First-principles data

Crystal	Symmetry	System	experiment	Method	Remark	Result
FeZn2Al6	P-62m	biaxially strained by -1% in the (0001) plane	-	r2SCAN meta-GGA	-	V/N 14 Å³ per atom
HfVSe4	P21/m	ferromagnetic	-	r²SCAN+D3(BJ)	-	mean density of states in a window of roughly ±0.4 eV centred on EF 0.386 states/eV per atom; spin polarization P close to the Fermi level 67.39 %; largest atomic spin magnetic moment 1.400 μB
Co6HfTiNbSi6	Fmm2	-	-	PET-OMat-S (machine-learned potential)	without LO-TO splitting	ω_max(Γ) 522 cm-1
Sr2RuS4	I4/mmm	-	-	PBEsol+DMFT	-	largest lasting magnetic moment of any d shell in the paramagnetic regime 0.415 μB; maximum equal-time d-shell moment 1.560 μB; mass enhancement factor 1.312
cubic antiperovskite Ca3SiO	-	-	Ca3SiO (Pnma): volume 20.98 Å³/atom (diffraction)	DFT-LDA	-	V/N 20 Å³ per atom
VNbO4	P-4m2	-	-	r2SCAN meta-GGA	-	density 5.750 g/cm^3; mean NN distance 1.974 Å; unit-cell edge length a 3.438 Å; cell parameter along the c axis 5.079 Å; V-site bond length averaged over the 4 nearest neighbours 1.992 Å
YGaSnSi	P4/mmm	-	-	DFT (PBEsol)	-	ΔHf -0.5 eV/atom
titanium nitride bromide (TiNBr)	R-3m	biaxially strained by +0.75% in the (0001) plane	unstrained TiNBr (Pmmn): volume 18.26 Å³/atom (diffraction)	r²SCAN+D3(BJ)	-	V/N 16 Å³ per atom